DFT results

formula	symmetry	case	theory	remark	result	lab value
PtAu8Ag6	R-3	-	DFT (LDA)	-	density of electronic states g(E) within roughly 0.4 eV on either side of the Fermi level 0.275 states/eV per atom	-
Co2B	I4/mcm	P substituting for B, 12.5% P	DFT (r2SCAN)	-	density of electronic states g(E) within roughly 0.4 eV on either side of the Fermi level 0.700 states/eV per atom; spin polarization near the Fermi level -64.75 %; total spin moment ms of the cell 20.55 μ_B; maximum local spin moment 1.468 μ_B	-
Sr2CrNbO6	C2/m	neutral Sr vacancy, 30-atom cell	r2SCANh	not the ground state	calculated largest spacing between adjacent energy levels near the Fermi level 1.780 eV; calculated E_gap (HOMO-LUMO) 0.000 eV; total spin moment ms of the cell 7 μ_B; maximum local spin moment 2.133 μ_B	undoped Sr2CrNbO6 (Fm-3m): band gap 2.36 eV (diffuse reflectance)
PtNi3Al4	I4/mmm	-	SG4	-	density of electronic states g(E) within roughly 0.4 eV on either side of the Fermi level 0.442 states/eV per atom	-
ordered Sc0.5Al0.5N (11-20)	P3m1	6.6 Å film	HSE12	-	calculated E_gap 3.65 eV	-
Pt7Cu	Fm-3m	-	rev-vdW-DF2	-	density of electronic states g(E) within roughly 0.4 eV on either side of the Fermi level 1.171 states/eV per atom	-
Co2Ag3Al3	Cm	(010) surface, 5.7 Å film	hybrid DFT (HSE06)	-	calculated E_gap 0.00 eV	-
ordered Sn0.5Ge0.5	P-4m2	substitutional Mn impurity at the Sn site (Mn_{Sn}) (site 1 of 2), 1 in 16	DFT (r2SCAN)	-	density of electronic states g(E) within roughly 0.4 eV on either side of the Fermi level 0.170 states/eV per atom; spin polarization near the Fermi level 12.97 %; total spin moment ms of the cell 4.126 μ_B; maximum local spin moment 4.063 μ_B	-
SrAuCuSi2 (100)	I-4m2	8.5 Å film	hybrid DFT (HSE06)	-	electron work function 3.89 eV	-
Ag2CuPS4	I-4	-	DFT (r2SCAN)	-	hole effective mass (harmonic mean over directions) 0.892 mₑ	-
Na3Ba3AsSb2	P-62m	-	PET-MAD-S 1.6 (machine-learned potential)	-	volume per atom 33.9 A^3/atom	-
Li3MnPt4Sn4	P-43m	-	DFT (r2SCAN)	not the ground state	density of electronic states g(E) within roughly 0.4 eV on either side of the Fermi level 0.473 states/eV per atom; spin polarization near the Fermi level -7.99 %; Hill-averaged shear modulus GH 21.47 GPa; Hill Young's modulus EH 59.78 GPa; maximum local spin moment 4.159 μ_B; mixing energy relative to LiPtSn and MnPtSn in the F-43m structure 0.943 meV per atom	-
YCuP	-	thin (11-20)-oriented layer, about 8 Å thick (on the ordered crystal's own axes)	DFT-PBEsol	-	lattice parameter a 3.894 Å; cell length b 6.743 Å; avg. NN distance rNN 2.444 Å; vertical distance between the top and bottom atoms 5.907 Å	-
ScPtSn	P63mc	(11-20) surface, 9.0 Å film	r2SCAN+SOC	-	density of electronic states g(E) within roughly 0.2 eV on either side of the Fermi level 0.611 states/eV per atom	-
Pd2Te3	R-3m	-	DFT-PBEsol	-	volume per atom 23.1 A^3/atom	-
MgY2Ni	P4/mmm	neutral Mg antisite on the Ni site (Mg_{Ni}), 32-atom cell, from the pure elements	DFT-PBEsol	-	ΔEf 0.91 eV	-